DFT results

Task: estimate the DFT-PBEsol result for InRb₂CsCl₆ (R3).
Answer: elastic constant C33 14.80 GPa, elastic constant C44 7.22 GPa, Poisson's ratio (Hill average) 0.349, longitudinal speed of sound in a polycrystal 2.721 km/s, transverse speed of sound in a polycrystal 1.310 km/s and elastic Debye temperature 133.4 K

Q: What does DFT-HSE06 give for D022 niobium trialuminide (remark: doubtful: it includes the strain energy of another functional's geometry)?
A: The formation energy is -0.5 eV per atom.

Task: estimate the r2SCAN+D3(BJ)-ATM result for ZnBeTe₂ (Pmc2₁).
Answer: theoretical band gap 2.0 eV

Q: What does PET-OMAD-S (machine-learned potential) give for PbSi₃Ge₄ (R3m)?
A: The lowest optical phonon at the zone centre (negative if imaginary) is 29.99 cm⁻¹.

Task: estimate the r2SCAN0 result for CaBa₂S₃ (P3̄m1).
Answer: theoretical band gap 4.0 eV

Q: What does r2SCAN+D3(BJ)-ATM give for BaNaSF (P4/nmm)?
A: The static dielectric constant is 10.

Q: What does DFT-PBEsol give for In₆NP₄As (R3)?
A: The shear modulus (Hill average) is 30.99 GPa, the Young's modulus (Hill average) is 81.01 GPa, the elastic constant C11 is 114.3 GPa, the elastic constant C12 is 53.31 GPa, the elastic constant C13 is 40.30 GPa and the elastic constant C33 is 133.2 GPa.

Q: What does DFT-r2SCAN give for PbZrHf (P4/nmm)?
A: The lowest optical phonon at the zone centre (negative if imaginary) is 57.15 cm⁻¹.

Q: What does DFT-PBEsol give for Cs2Hg2Br2ICl3 (Pm)?
A: The highest zone-centre vibration of the computed cell is 236.4 cm⁻¹.

Q: What does HISS give for Hg₄Br₃Cl₃I₂ (Fmm2)?
A: The theoretical band gap is 2.4 eV.

Measurements on unstrained BP (F-43m) find a volume of 11.77 Å³/atom (diffraction).
Task: estimate the DFT-PBEsol result for wurtzite boron monophosphide (-0.8% strain applied along the [0001] axis).
Answer: volume 11 Å³ per atom

Q: What does SevenNet-0 (machine-learned potential) give for SnCuNiPd (I4̄m2) (remark: without LO-TO splitting)?
A: The highest zone-center phonon is 187 cm⁻¹.

Task: estimate the PBEsol+D3(BJ) result for CdBa₂H₆ (Fm3̄m).
Answer: formation energy -0.4 eV per atom

Q: What does SevenNet-0 (machine-learned potential) give for Ba₃P₂Se₈ (R3̄m)?
A: The volume is 31 Å³ per atom.

Q: What does DFT-r2SCAN give for Co₃NbS₄ (P4̄3m) (remark: not the ground state; doubtful: the cells may be in different spin or electronic states, so their differences needn't come from the stated change)?
A: The density is 4.285 g/cm³, the mean distance to the nearest neighbour is 2.330 Å, the lattice constant a is 5.363 Å and the mean distance from the Nb site to its 4 nearest neighbours is 2.340 Å.

Task: estimate the DFT-PBEsol result for WHf₂N (Immm).
Answer: volume 16 Å³ per atom